Computed values

Calculations on 1T'-TaTe2 (C2/m) (at 1.5 GPa) with BEEF-vdW yield a theoretical band gap of 0.00 eV. When TaTe2 (C2/m) at ambient pressure is measured, the band gap is 0 eV (metallic, no gap). Calculations on hexagonal pentacopper silicide (P-62m, No. 189) with r²SCAN yield a formation energy of -0.05 eV/atom. Calculations on orthorhombic Cu2SrO3 (Cmmm, No. 65) (uniaxial strain ε = +1.5% along [001]) with HSE yield a density of states within about 0.2 eV of the Fermi level of 0.192 states/eV per atom. Calculations on trigonal SnHfSe4 (P-3m1, No. 164) with DFT-LDA yield a volume of 24.0 Å³/atom. Calculations on orthorhombic Ag14IrCo (Cmmm, No. 65) with PBEsol+DMFT yield a largest lasting moment of a d shell in the paramagnet of 1.885 μB and a largest instantaneous moment of a d shell of 1.956 μB. Calculations on triclinic C6H6N4O2 (P-1, No. 2) (under biaxial strain of +1% in the (100) plane) with r2SCAN+D3(BJ) (remark: doubtful) yield a hole mass (harmonic mean over directions) of 5.242 m_e. With r2SCAN+SOC, we obtain for rhombohedral ordered In2Se0.5S0.5 (R-3m, No. 166) (at 2 GPa) a density of states within about 0.4 eV of the Fermi level of 0.321 states/eV per atom. With PET-MAD-S 1.6 (machine-learned potential), we obtain for orthorhombic Cr3B4 (Immm, No. 71) (uniaxial strain ε = -1.6% along [001]) a volume of 7.7 Å³/atom. Experimentally, unstrained Cr3B4 (Immm) has a volume of 8.20 Å³/atom (diffraction). With r2SCAN-L, we obtain for orthorhombic SnAg3 a volume of 19.3 Å³/atom. Measurements on it find a volume of 18.49 Å³/atom (diffraction). Calculations on rhombohedral TaZrHfTe6 (R3, No. 146) with optB88-vdW yield a formation energy of -0.66 eV/atom. With GGA-PBEsol, we obtain for orthorhombic Mo2Re2TaTi (Imm2, No. 44) (at 10 GPa) a volume of 15.7 Å³/atom. With GGA-PBEsol, we obtain for YPo (P63/mmc) a lowest optical phonon at the zone centre (negative if imaginary) of 79.97 cm⁻¹.